r2SCAN gives Mg₂HgZnS₄ (space group R3m, #160) an electron effective mass m* of 0.20 m0.
HSE06 predicts that CaGe (space group Cmcm) (+3% biaxial strain in the (001) plane, other dimensions held) has a calculated energy band gap of 0.00 eV.
MACE-MPA-0 (machine-learned potential) predicts that D022 tantalum trialuminide (remark: without LO-TO splitting) has a top zone-centre optical mode of 366 cm⁻¹.
HSE06 gives zincblende magnesium selenide a cell volume per atom of 26.3 Å3/atom.
r2SCAN predicts that HgGa4P4Te (space group R3m) has a cell volume per atom of 22.6 Å3/atom.
rev-vdW-DF2 predicts that HfTi₂Ga (space group Pmmm, #47) has a calculated energy band gap of 0.00 eV.
PBEsol+DMFT predicts that Co3GeAl2 (space group P4/mmm) has a max. long-lived d moment (PM state) of 0.296 μB, a largest instantaneous d-electron local moment of 1.346 μB and a m*/m_band of 1.549.
r2SCAN gives Na2Al2SSe3 (space group C2) an average Na-site bond length (4 nearest neighbors) of 2.871 Å.
MACE-MPA-0 (machine-learned potential) gives K3LaTb2S6 (space group C2/m) a modulus of rigidity (Hill average) of 24.20 GPa, an E_VRH of 59.94 GPa, a largest normal-mode wavenumber at the simulation cell's Brillouin-zone center of 251.1 cm⁻¹, an alloy formation enthalpy from the R3̄m parent compounds KTbS₂ and KLaS₂ of 3.379 meV per atom, a ν_VRH of 0.238 and a polycrystalline longitudinal sound velocity of 4.274 km s⁻¹.
CAM-B3LYP gives Sn₂PtS₅Se (space group P3m1, #156) a calculated smallest direct gap of 4.673 eV.
HISS predicts that Al₃InPAsSb₂ (space group Amm2, #38) has a cell volume per atom of 26.3 Å3/atom.
PBEsol predicts that InGa₄P₂As₃ (space group R3m, #160) (at 2 GPa) has a calculated energy band gap of 0.70 eV.
HSE12s gives Ta2V3Re (space group R-3m) (remark: without LO-TO splitting) a top zone-centre optical mode of 432 cm⁻¹.
r2SCAN+D4+SOC predicts that Au₅Cu (space group Pmmm, #47) has a density of states N(E) averaged over approximately EF ± 0.2 eV of 0.276 states/eV per atom.
PBEsol gives D022 TaNi3 (space group I4/mmm) (+2.4% biaxial strain in the (100) plane, other dimensions held) a density of states N(E) averaged over approximately EF ± 0.2 eV of 0.394 states/eV per atom, an average electron speed at the Fermi level of 4.215 10⁵ m/s, an E_strained − E_unstrained of 21.38 meV per atom and a mean in-plane stress σ∥ (positive = tensile) of 11.29 GPa.
PBEsol+D3 gives chalcopyrite CuBSe2 (space group I-42d) (-1.5% uniaxial strain along [001]) a calculated smallest direct gap of 1.442 eV.
LDA predicts that orthorhombic calcium dihydride has a ΔHf of -0.75 eV atom⁻¹. In the lab, it shows a formation enthalpy of -186.2 kJ/mol (298 K).
r2SCAN predicts that Ba₂MgCd₃Ge₄ (space group C222, #21) has a ΔHf of -0.46 eV atom⁻¹.
PET-OMat-S (machine-learned potential) gives ScBiO₃ (space group Cc, #9) (+3% biaxial strain in the (100) plane) a cell volume per atom of 14.7 Å3/atom. Measurements on unstrained ScBiO3 (C2) find a volume of 13.73 Å³/atom (diffraction).
PBEsol gives Ru₅IrNi₃ (space group P31m, #157) (remark: doubtful: two programs disagree under PBEsol) a density of states N(E) averaged over approximately EF ± 0.2 eV of 1.399 states/eV per atom.
r2SCAN predicts that SrTiN₂ (space group P4/nmm, #129) has a ΔHf of -1.65 eV atom⁻¹.
PBEsol predicts that Li₂ZnGeS₂Se₂ (space group C2, #5) (remark: doubtful) has a directional harmonic mean hole mass ⟨1/mh*⟩⁻¹ of 0.580 m0.
PBEsol predicts that Cs₄RbCuO₂Te (space group P4/mmm, #123) (on the lattice of Cs4RbCuO2Se) (remark: doubtful) has an ε∞ (isotropic average) of 3.872 and a n∞ (orientational average) of 1.968.
rSCAN gives BeCdHgTe₃ (space group Cm, #8) a calculated smallest direct gap of 1.056 eV.
GAM predicts that La2YO3 (space group P-3m1) has a cell volume per atom of 16.7 Å3/atom.
HISS predicts that Sc₂InAl₂N₅ (space group C2/m, #12) has a calculated energy band gap of 3.67 eV.
r2SCAN+SOC predicts that Pt₃Au₆ZnHg₂ (space group Cmm2, #35) has a calculated energy band gap of 0.00 eV.
HISS predicts that CsClF₆ (space group R3̄m, #166) has a min. optical phonon freq. at Γ (imag. as negative) of -138.7 cm⁻¹.
HSE06+D3(BJ) predicts that HfZrTiS₆ (space group P3m1, #156) has an electron effective mass m* of 0.73 m0.
HSE06 gives CaLa₂Ir (space group R3m, #160) (at 6 GPa) a min. optical phonon freq. at Γ (imag. as negative) of 72.36 cm⁻¹.
r2SCAN predicts that NH₄At (space group Imm2, #44) has an electron effective mass m* of 0.29 m0.
PBEsol+DMFT gives Ta2NbSi2 (space group P4/mbm) a max. long-lived d moment (PM state) of 0.121 μB, a largest instantaneous d-electron local moment of 1.717 μB and a m*/m_band of 1.048.